DFT results

When CuAg3Cl4 (P-43m) is calculated with PET-OMat-S (machine-learned potential), the V/N is 25.4 Å³/atom.
We ran GFN1-xTB (tight binding) on In6NP2As3 (P3m1, no. 156) and found that its V/N is 25.5 Å³/atom.
We ran DFT-PBEsol on PtPdSnSi (Pmc21) and found that its V/N is 17.2 Å³/atom.
We ran DFT-PBEsol on AsNbO4 (Pna21, no. 33) (under uniaxial strain of +1.6% in the [001] direction) and found that its V/N is 13.3 Å³/atom.
When Sc4AlGaN6 (C2/m, no. 12) (+2.4% (001) biaxial strain) is calculated with PET-OMat-S (machine-learned potential), the V/N is 11.2 Å³/atom.
When W4VN5 (I4/m, no. 87) (at 3 GPa) is calculated with DFT-PBEsol, the V/N is 9.8 Å³/atom.
We ran PET-OMat-S+D3(BJ) (machine-learned potential) on In3AlAs2P2 (Amm2, no. 38) and found that its V/N is 25.5 Å³/atom.
When WNbSi2 (Pmc21, no. 26) is calculated with SevenNet-0 (machine-learned potential), the V/N is 15.0 Å³/atom.
We ran MACE-MPA-0 (machine-learned potential) on SnGeTe2 (C2) and found that its V/N is 30.8 Å³/atom.
When Li2CaGeO4 (I-42m) (-1% biaxial strain in the (001) plane) is calculated with rigid-ion Morse (force field), the V/N is 11.0 Å³/atom. When unstrained Li2CaGeO4 (I-42m) is measured, the volume is 10.89 Å³/atom (diffraction).
When In5N2Sb2As (C2) is calculated with PET-MAD-S 1.6 (machine-learned potential), the V/N is 24.3 Å³/atom.
When AlB7N6Sb2 (Pm) is calculated with PBE+D3(BJ), the V/N is 13.1 Å³/atom.
We ran PET-OMat-S (machine-learned potential) on LiBS2 (R3m) and found that its V/N is 15.3 Å³/atom.
We ran DFT-r2SCAN on Sn7Si (P3m1) (+1.5% biaxial strain in the (0001) plane) and found that its V/N is 34.1 Å³/atom.
When Cu2CdSiO4 (P-3m1, no. 164) is calculated with MACE-MPA-0 (machine-learned potential), the V/N is 12.1 Å³/atom.
We ran MACE-MPA-0 (machine-learned potential) on TiBiAl2O6 (R3, no. 146) and found that its V/N is 10.7 Å³/atom.